Task: estimate the DFT-PBE result for trigonal TaMoSSe3 (P3m1) (under biaxial strain of -1% in the (0001) plane).
Answer: density of states within about 0.2 eV of the Fermi level 0.441 states/eV per atom

Q: What does DFT (LDA) give for tetragonal chalcocite (copper(I) sulfide) (+0.5% [110] uniaxial strain) (remark: doubtful)?
A: The hole mass (harmonic mean over directions) is 1.051 m_e.
In the lab, unstrained Cu2S (γ) shows a hole mass of 1.7 m_e (300 K).

Task: estimate the DFT (LDA) result for tetragonal lead zirconate (P4mm).
Answer: hole mass (harmonic mean over directions) 0.526 m_e

Q: What does DFT-r2SCAN give for tetragonal Sr2ZrSnO6 (I4/m)?
A: The density is 5.855 g/cm³, the mean distance to the nearest neighbour is 2.174 Å, the lattice constant a is 5.742 Å, the lattice constant c is 8.277 Å and the shortest distance from Sn to another atom is 2.058 Å.

Q: What does HSE06@PBE give for ZnO (F-43m) (+3% uniaxial strain along [111], other dimensions held)?
A: The calculated smallest direct gap is 2.336 eV.
When unstrained ZnO (zinc blende, F-43m) is measured, the band gap is 3.27 eV.

Q: What does DFT (LDA) give for ZrGe2SiO8 (C2/m)?
A: The calculated smallest direct gap is 2.410 eV.

Q: What does DFT-PBEsol give for monoclinic potassium chromite (C2/m)?
A: The shortest distance from O to its first shell of neighbours is 2.021 Å and the longest distance from O to its first shell of neighbours is 2.021 Å.

Task: estimate the DFT-PBEsol result for WZ indium arsenide (under biaxial strain of -2% in the (0001) plane).
Answer: volume 27.4 Å³ per atom
Measurements on unstrained InAs (F-43m) find a volume of 27.79 Å³/atom (diffraction).

Task: estimate the WC result for rhombohedral chromium(III) fluoride (R-3c).
Answer: hole mass (harmonic mean over directions) 3.134 m_e and largest spin moment on one atom 2.779 μB
Measurements on it find an ordered moment of 3 μB (for Cr, 4.2 K).

Task: estimate the r²SCAN+rVV10 result for trigonal Mo2S3Te (P3m1) (remark: doubtful: it includes the strain energy of another functional's geometry).
Answer: energy of formation -0.80 eV per atom

Task: estimate the DFT-PBEsol result for orthorhombic K2CoSe2 (Ibam) (AFM, alternating (110) planes).
Answer: density 3.584 g/cm³ and mean distance to the nearest neighbour 2.728 Å

Q: What does MS2 give for rhombohedral PtAu2CdZn4 (R-3m)?
A: The density of states within about 0.2 eV of the Fermi level is 0.264 states/eV per atom.

Task: estimate the DFT-PBE result for L12 LuAl3 (under biaxial strain of -1% in the (001) plane).
Answer: density of states within about 0.2 eV of the Fermi level 0.344 states/eV per atom, energy relative to the unstrained cell 2.297 meV/atom and mean in-plane stress, positive in tension -1.846 GPa

Q: What does DFT-PBEsol give for orthorhombic lithium niobate (Pna2_1) (under biaxial strain of +2.4% in the (001) plane) (remark: doubtful)?
A: The mean electron mass is 0.64 electron masses.

Q: What does GFN1-xTB (tight binding) give for orthorhombic NbW2MoS8 (Pmm2) (under biaxial strain of +2% in the (010) plane)?
A: The volume is 17.5 Å³ per atom.

Task: estimate the LAK result for Sr2FePtO6 (P4/mmm) (remark: doubtful: it includes the strain energy of another functional's geometry).
Answer: energy of formation -1.98 eV per atom